According to r2SCAN, the (11-2) surface of Ba8ScRh7F40 (P-1) has a surface energy γ of 0.69 J m⁻².

At the G0W0 with the Wannier-Mott model (from r2SCAN) level, ordered TlSe0.5S0.5 (Fmmm) (remark: with the binding by the Wannier-Mott model) shows a G0W0-BSE energy of the first direct exciton of 1.53 eV.

According to HSE06, BeCd4Te5 (I-4) has a calculated E_g^dir of 1.98 eV and a calculated band gap including spin-orbit coupling of 1.67 eV.

According to the study of doping limits (r2SCAN+rVV10, against HSE06's band edges), zinc-blende CdSe (F-43m) has an n-type doping limit below the CBM of -0.89 eV and a p-type doping limit relative to the valence band maximum of -0.18 eV.

According to r2SCAN+rVV10, AsInTeZn (Pmn21) has a density of 5.65 g/cm^3 and a cohesive energy (E_coh) of 2.91 eV/atom.

According to r2SCAN+rVV10, the C2HN7O6(011) surface (P21/c) has a surface energy γ of 0.21 J m⁻².

According to r2SCAN, the (331) surface of Ta3In (Fm-3m) has a WF of 4.41 eV.

At the r2SCAN level, the (10-12) surface of Ti3V2Si3 (P63/mcm) shows a WF of 4.25 eV.

At the r2SCAN+rVV10 level, the (001) surface of Y5InTe4 (I4/m) shows a surface energy γ of 0.66 J m⁻².

According to r2SCAN, the Sb2Sr4Te(001) surface (I-42d) has a surface energy γ of 0.63 J m⁻².

Measurements on Ge2Nb (P6222) find a band gap of 0 eV (CrSi2 type, metallic, no gap). At the r2SCAN level, Ge2Nb (P6222) shows a calculated VBM–CBM gap of 0.00 eV.

In the lab, B2Mn5Si (I4/mcm) shows a saturation moment per atom of 0.7664 μB (polycrystal, 5 K, SQUID magnetometry). At the r2SCAN+rVV10 level, B2Mn5Si (I4/mcm) shows a maximum local magnetic moment of 2.35 μ_B, a saturation magnetisation μ_0M_s of 1.40 T, a magnitude of the spin polarization at the Fermi level of 48 % and a ferromagnetic stabilization energy relative to the lowest competing magnetic order of 49 meV per magnetic atom.

Experiment gives Zr (P63/mmc) a work function of 4.1 eV (thermionic emission). At the r2SCAN level, the Zr(331) surface (Fm-3m) shows a WF of 3.50 eV.

In the lab, SnTe (Fm-3m) shows a band gap of 0.3 eV (0 K). In the lab, SnTe (phase not stated) shows a band gap of 0.3 eV (4.2 K, direct, band order inverted at L). According to HSE06, SnTe (Pnma) has a calculated E_g^dir of 0.70 eV and a calculated band gap including spin-orbit coupling of 0.18 eV.

According to PBEsol, C48Cr47P (P-62m) has a density of 6.55 g/cm^3, an energy relative to the most stable decomposition products of 95 meV atom⁻¹ and an electronic DOS g(E_F) of 0.33 per eV per atom.

At the r2SCAN level, NiSb2Sc6 (P-62m) shows a ΔH_f of -0.70 eV/atom.

At the r2SCAN level, Ni_i in ordered NiGe0.5Si0.5 (P21/m) shows a binding energy of a single interstitial Ni atom of -0.57 eV, a relaxation volume of one Ni interstitial of 13.5 Å3 and a change in total magnetic moment of the cell on adding one Ni atom of 0.00 μ_B.

At the r2SCAN level, thenardite-type Cd2O4Si shows a density of 6.01 g/cm^3, an energy relative to the most stable decomposition products of -13 meV atom⁻¹ and a cohesive energy (E_coh) of 4.67 eV/atom.

According to r2SCAN, the Mg16NS15(111) surface (Fmm2) has a surface energy γ of 0.62 J m⁻².

At the r2SCAN level, Al2GeMn3 (Cmmm) shows a v_F (rms) of 4.20 10⁵ m/s, an unscreened plasma frequency along a of 3.72 eV, a plasma frequency along the b axis of 3.14 eV and a plasma frequency for light polarized along c of 4.15 eV.

According to r2SCAN, the (100) surface of LuGaN2 (Pna21) has a surface energy γ of 1.48 J m⁻².

At the r2SCAN level, Ga2O5Sr2 (Pbca) shows a modulus of rigidity of 45 GPa and a Young modulus of 113 GPa.

According to HSE06, In2O5Zn2 (R3m) has a HSE06 minimum same-k energy spacing from the lowest conduction band to the next near the conduction band minimum (up to 5 eV) of 1.96 eV.

According to HSE06+D3, AgGaMgTe3 (C2221) has a calculated E_g^dir of 1.94 eV, a calculated band gap including spin-orbit coupling of 1.71 eV, a density of 5.38 g/cm^3 and an energy relative to the most stable decomposition products of 34 meV atom⁻¹.